First-principles data

wurtzite BeO / GGA-PBEsol / bulk modulus: 217 GPa [lab value: bulk modulus = 224.4 GPa (hexagonal, from single-crystal elastic constants)]
GaAs (R-3m, No. 166) / GFN1-xTB (tight binding) / bulk modulus: 49 GPa [lab value: GaAs (F-43m): bulk modulus = 74.8 GPa (single crystal, 300 K, from single-crystal elastic constants)]
cubic SnRb2Br6 / MACE-MPA-0 (machine-learned potential) / bulk modulus: 9 GPa [lab value: bulk modulus = 13.3 GPa (Brillouin scattering / ultrasonics)]
GaScO3 (R32, No. 155) / MACE-MPA-0 (machine-learned potential) / bulk modulus: 177 GPa
NiZnO2 (Cm) / rigid-ion Morse (force field) (remark: not the ground state) / bulk modulus: 148 GPa
Cu (Fm-3m) / r²SCAN / bulk modulus: 164 GPa [lab value: bulk modulus = 140 GPa (cold-drawn)]
rutile RuO2 / GGA-PBEsol / bulk modulus: 285 GPa [lab value: bulk modulus = 270 GPa (rutile, K' assumed 4)]
Al2InScSe6 (R3, No. 146) / MACE-MPA-0 (machine-learned potential) / bulk modulus: 61 GPa
AgMo (Pmma, No. 51) / EAM (force field) / bulk modulus: 137 GPa
Se (P3121) / GGA-PBE (remark: doubtful: it relaxed to a cell whose proportions differ from the given one's by over 8%) / bulk modulus: 10 GPa [lab value: bulk modulus = 8.3 GPa (298 K)]
FeNi3B4 (Pm) / MACE-MPA-0 (machine-learned potential) / bulk modulus: 247 GPa
WGeSi (I4mm, No. 107) / PET-OMat-S (machine-learned potential) / bulk modulus: 189 GPa
Ti2Si3C5 (P3m1, No. 156) / GGA-PBEsol / bulk modulus: 197 GPa
SnCs4O4 (C2/c, No. 15) / MACE-MPA-0 (machine-learned potential) / bulk modulus: 27 GPa
Ta2ZrHf3N6 (C2, No. 5) / PET-OMAD-S (machine-learned potential) / bulk modulus: 265 GPa
hexagonal La2O3 (P-3m1) / vdW-DF-C09 / bulk modulus: 130 GPa [lab value: bulk modulus = 113 GPa (powder, high-pressure equation of state)]